First-principles data

AM05 run on rhombohedral Sn2Au3Ni3 (R-3m) (remark: doubtful: it includes the strain energy of another functional's geometry) finished: heat of formation = 0.00 eV atom⁻¹
PBE+D3(BJ) run on cinnabar-type HgSe, on the lattice of HgS finished: average nearest-neighbour interatomic distance = 2.569 Å, average nearest-neighbor distance at the 2-coordinate Se site = 2.569 Å
LAK run on lepidocrocite (HFeO2) (Cmcm), at 2.5 GPa (remark: not the ground state) finished: largest on-site spin moment = 4.204 μ_B; vs measured: HFeO2 (Pnma) at ambient pressure: ordered moment = 3.8 μB (powder, for Fe, quoted from Bocquet and Kennedy)
r2SCAN run on tetragonal ordered Mg0.5Cd0.5S (P4/mmm) finished: calculated smallest direct gap = 2.002 eV
PBEsol run on CuInSn (Cm) finished: D(E) averaged from about 0.2 eV below to about 0.2 eV above EF = 0.341 states/eV per atom, ⟨vF⟩ = 10.99 10⁵ m/s
MACE-MPA-0 (machine-learned potential) run on ZB GaAs, -2% uniaxial strain along [001] finished: volume = 23.5 Å3/atom; vs measured: unstrained GaAs (F-43m): volume = 22.59 Å³/atom (diffraction)
PET-OMat-S (machine-learned potential) run on SrNb2C2 (P2/m), -1% biaxial strain in the (001) plane finished: volume = 17.4 Å3/atom
PBE run on hexagonal CuBa2S3 (P-6) finished: heat of formation = -1.12 eV atom⁻¹
mBJ run on BN (F-43m), -2% biaxial strain in the (001) plane finished: calculated smallest direct gap = 10.26 eV; vs measured: BN (hexagonal (layered), P63/mmc): smallest direct gap = 6.42 eV (film, 300 K, photocurrent excitation spectroscopy)
PBEsol run on monoclinic B6N3AsP2 (Cm), +1% biaxial strain in the (001) plane finished: distance from B to its farthest first-shell neighbor = 1.919 Å, εzz (z normal to the (001) plane) = -0.202 %
mBJ run on rhombohedral ordered CdS0.8Se0.2 (R3m), at 4 GPa finished: hole effective mass (harmonic mean over directions) = 0.587 m_e
GFN1-xTB (tight binding) run on 4H-SiC (P63mc), +2.4% uniaxial strain along [1-100] finished: E(ε) − E(0) = 6.986 meV/atom, longitudinal stress in uniaxial tension (+) or compression (−) = 8.243 GPa
r2SCAN run on FeSi-type SnRh, +0.5% uniaxial strain along [110] (remark: doubtful) finished: D(E) averaged from about 0.2 eV below to about 0.2 eV above EF = 0.229 states/eV per atom
r2SCAN run on trigonal WHfN2 (P-3m1) finished: D_calc = 14.92 g/cm^3, average nearest-neighbour interatomic distance = 2.223 Å, lattice parameter along the a axis = 2.928 Å, lattice constant c = 5.851 Å, average nearest-neighbor distance at the 6-coordinate W site = 2.211 Å
PET-MAD-S 1.6 (machine-learned potential) run on tetragonal SrAgN (P4_2/mmc) finished: elastic modulus C44 = 28.32 GPa, polycrystalline Poisson's ratio ν (Hill average) = 0.280, aggregate compressional wave velocity VP = 4.609 km s⁻¹, polycrystalline transverse sound velocity = 2.549 km s⁻¹, θD from the mean sound velocity = 312.9 K
r2SCAN+rVV10 run on GaSc3O6 (R3), +1% biaxial strain in the (0001) plane finished: electron band mass = 1.94 m_e
PBEsol run on monoclinic GaAuO3 (C2/c) finished: calculated energy gap = 1.26 eV
PBEsol run on cubic Cr (Im-3m) finished: calculated energy gap = 0.00 eV; vs measured: band gap = 0 eV (bcc, a metal, no gap)
PBE run on trigonal Hg3S2Se (P-3m1) finished: volume = 22.7 Å3/atom
PBE run on monoclinic BiMgSbSe4 (C2/m), +2% uniaxial strain along [100], other dimensions held (remark: doubtful: the differences between the cells may be largely numerical noise or rounding) finished: electron band mass = 0.28 m_e
SevenNet-l3i5 (machine-learned potential) run on orthorhombic RuSrO3 (Imma) finished: volume = 12.6 Å3/atom; vs measured: RuSrO3 (Pnma): volume = 12.08 Å³/atom (diffraction)
PBEsol run on orthorhombic ZnCdMgO3 (Cmc2_1) finished: heat of formation = -1.73 eV atom⁻¹
LDA+U run on rhombohedral FeLiPO4 (R-3), +3% biaxial strain in the (0001) plane (remark: not the ground state) finished: magnetic moment per atom = 0.00 Bohr magnetons per atom; vs measured: unstrained FeLiPO4 (orthorhombic olivine, Pnma): saturation moment per atom = 0.6286 μB (single crystal, in a saturating field, 5 K, pulsed-field magnetization)
PBE run on tetragonal AlCr2O4 (I4_1/amd) finished: magnetic moment per atom = 0.00 Bohr magnetons per atom